First-principles data

[SevenNet-0 (machine-learned potential)] NbTiO4 [P21/c]: formation energy = -2.6 eV per atom
[DFT (PBE)] SnTiBa2O6 [Fm-3m]: bulk modulus = 148 GPa
[Stillinger-Weber (force field)] ZnCd2Se3 [Imm2]: shear modulus (Hill average) = 30.25 GPa, Young's modulus (Hill average) = 77.17 GPa, Poisson's ratio (Hill average) = 0.276, longitudinal speed of sound in a polycrystal = 4.166 km/s, transverse speed of sound in a polycrystal = 2.319 km/s, elastic Debye temperature = 259.8 K
[DFT (PBE)] W2VS5Se, sheet: calculated band gap = 0.0 eV
[DFT-LDA] NbHfN2 [P4/mmm]: elastic constant C33 = 703.8 GPa, elastic constant C44 = 115.8 GPa, Poisson's ratio (Hill average) = 0.286, longitudinal speed of sound in a polycrystal = 6.865 km/s, transverse speed of sound in a polycrystal = 3.756 km/s, elastic Debye temperature = 565.4 K
[DFT (PBEsol)] ScCsF4 [I-4m2], at the lattice parameters of CsGaF4 (remark: doubtful): mean distance to the nearest neighbour = 2.083 Å, mean distance from the Sc site to its 4 nearest neighbours = 1.904 Å
[revPBE] cubic barium zirconium oxide [Pm-3m] (remark: without LO-TO splitting): highest zone-center phonon = 461 cm⁻¹; vs measured: highest zone-centre phonon = 516 cm⁻¹ (cubic perovskite, single crystal, infrared reflectivity with Kramers-Kronig analysis)
[PBE0] YScAlN3 [P3m1]: calculated smallest direct gap = 3.358 eV
[DFT (r2SCAN)] Al2LuScO6 [P21/c]: mean distance from the Sc site to its 4 nearest neighbours = 2.067 Å
[DFT (PBE)] face-centered cubic columbium: density of states within about 0.2 eV of the Fermi level = 1.535 states/eV per atom, mean Fermi velocity = 4.895 10⁵ m/s, energy relative to the bcc structure = 324.6 meV/atom
[DFT (PBEsol)] titanium(IV) oxide (TiO2) [I-42d], at the lattice parameters of SnO2: lowest optical phonon at the zone centre (negative if imaginary) = 35.84 cm⁻¹, mean electronic relative permittivity = 3.304, long-wavelength refractive index (mean over directions) = 1.818; vs measured: unstrained TiO2 (phase not stated): refractive index = 2.5 (white pigment); unstrained TiO2 (rutile, P42/mnm): electronic permittivity = 7.37 (weighted mean over directions)
[PW91] β-trigermanium tetranitride [P63/m] (remark: doubtful): hole mass (harmonic mean over directions) = 5.545 m_e
[CHGNet 0.3.0 (machine-learned potential)] rutile-type palladium difluoride: volume = 14 Å³ per atom; vs measured: volume = 13.64 Å³/atom (diffraction)
[PBE+D3(BJ)] NbSSe [P3m1], +0.8% equibiaxial strain in (0001): strain normal to the (0001) plane = -0.307 %
[PBE+D3(BJ)] Ga3AlN4 [P3m1]: volume = 12 Å³ per atom
[DFT (PBE)] CuMg2O3 [Immm]: density = 4.601 g/cm³, mean distance to the nearest neighbour = 2.117 Å, lattice constant a = 3.018 Å, lattice constant b = 4.243 Å, lattice constant c = 9.028 Å, mean distance from the Cu site to its 6 nearest neighbours = 2.146 Å
[DFT (PBEsol)] Hf2NbN3 [P-3m1], +3% uniaxial strain along [0001]: density of states within about 0.2 eV of the Fermi level = 0.327 states/eV per atom, uniaxial stress, positive in tension = 9.683 GPa
[DFT (PBE)] RbLaF4 [R-3m] (remark: doubtful): hole mass (harmonic mean over directions) = 3.774 m_e
[DFT (PBEsol)] PtCu4Co3 [P3m1], +2.4% equibiaxial strain in (0001): magnetic moment = 0.6 μB per atom
[PET-OMAD-S (machine-learned potential)] In2Ga3AuAs6 [P3m1]: formation energy = -0.1 eV per atom
[DFT (PBE)] NiAs-type molybdenum mononitride [P63/mmc]: mean Fermi velocity = 7.056 10⁵ m/s
[CHGNet 0.3.0 (machine-learned potential)] zinc monoxide (ZnO), uniaxially strained by -1.2% along [0001] (remark: without LO-TO splitting): highest zone-center phonon = 475 cm⁻¹; vs measured: unstrained ZnO (P63mc): highest zone-centre phonon = 551.7 cm⁻¹ (single crystal, 10 K, inelastic neutron scattering)
[DFT (r2SCAN)] HfTiCN [R-3m]: density of states within about 0.2 eV of the Fermi level = 0.312 states/eV per atom
[vdW-DF2] lanthanum orthoniobate (LaNbO4) [P-4m2] (remark: doubtful): electron effective mass = 0.68 electron masses
[GFN1-xTB (tight binding)] ordered Hf0.25Ti0.75O2 [C2/m], uniaxial ε_[001] = +1.5%, ε⊥ = 0 (remark: doubtful): electron effective mass = 1.35 electron masses
[DFT (PBE)] lutetium orthotantalate (LuTaO4) [P2/c], +3% equibiaxial strain in (001): longest distance from Lu to its first shell of neighbours = 2.370 Å, strain normal to the (001) plane = -2.287 %
[DFT (PBEsol)] B1 sodium fluoride (remark: without LO-TO splitting): highest zone-center phonon = 240 cm⁻¹; vs measured: highest zone-centre phonon = 250.5 cm⁻¹
[DFT (PBE)] La2O3 [Pbcn] (remark: doubtful): electron effective mass = 1.86 electron masses
[AM05] La5Si3 [I4/mcm]: calculated band gap = 0.0 eV; vs measured: band gap = 0 eV (a metal, no gap)
[DFT (PBEsol)] Sc2CS [R3m], at the lattice parameters of In2CS: mean distance to the nearest neighbour = 2.230 Å, mean distance from the Sc site to its first shell of neighbours = 2.224 Å
[CHGNet 0.3.0 (machine-learned potential)] SnS [P63mc]: volume = 31 Å³ per atom; vs measured: SnS (Pnma): volume = 24.19 Å³/atom (diffraction)
[PBE+D3(BJ)] CuSe2NbO7 [Cmcm]: volume = 13 Å³ per atom